Calculated properties

DFT-r2SCAN run on LiSrAs in P63/mmc, No. 194 finished: calculated smallest direct gap = 1.716 eV
SCAN+rVV10 run on ottemannite Sn2S3 in Pnma, No. 62, (001) biaxial strain, ε_∥ = -1.5%, ε_⊥ = 0 finished: calculated smallest direct gap = 0.923 eV
DD-RSH-CAM run on cinnabar-phase CdTe, uniaxial strain ε = -0.5% along [1-100] finished: calculated smallest direct gap = 1.084 eV; vs lab value: unstrained CdTe (F-43m): band gap 1.5 eV (single crystal, 300 K, photoacoustic absorption edge)
DD-r2SCANH run on MgTiIrGa in F-43m, No. 216, uniaxial strain ε = -1% along [111] finished: calculated smallest direct gap = 1.614 eV
DFT-HSE06 run on HfO2 in P42/nmc, +3% biaxial strain in the (110) plane, other dimensions held finished: calculated smallest direct gap = 6.348 eV; vs lab value: unstrained HfO2 (phase not stated): smallest direct gap 5.9 eV
HISS run on ZnPb4SSe4 in Imm2, No. 44 finished: calculated smallest direct gap = 1.281 eV
DFT-HSE06 run on K2LiAlH6 in Fm-3m, No. 225, under 3 GPa finished: calculated smallest direct gap = 4.376 eV
DFT-HSE06 run on chalcostibite CuSbS2, biaxially strained by +2.4% in the (100) plane finished: calculated smallest direct gap = 1.341 eV; vs lab value: unstrained CuSbS2 (orthorhombic chalcostibite, Pnma): smallest direct gap 1.41 eV (powder, UV-VIS-NIR diffuse reflectance)
DFT (LDA) run on wurtzite ZnTe in P63mc, No. 186, biaxially strained by +1% in the (11-20) plane finished: calculated smallest direct gap = 0.822 eV; vs lab value: ZnTe (P63mc): band gap 2.3 eV (nanostructure, micro-photoluminescence of single nanowires at room temperature)
DFT-r2SCAN run on B2NP in Pmn21, +3.6% shear strain between [100] and [010] finished: calculated smallest direct gap = 0.976 eV
DFT (LDA) run on Sr2Li2HfSe5 in C2/m finished: calculated smallest direct gap = 0.911 eV
DFT-r2SCAN run on Ga7P4As2Sb in R3m, No. 160 finished: calculated smallest direct gap = 0.220 eV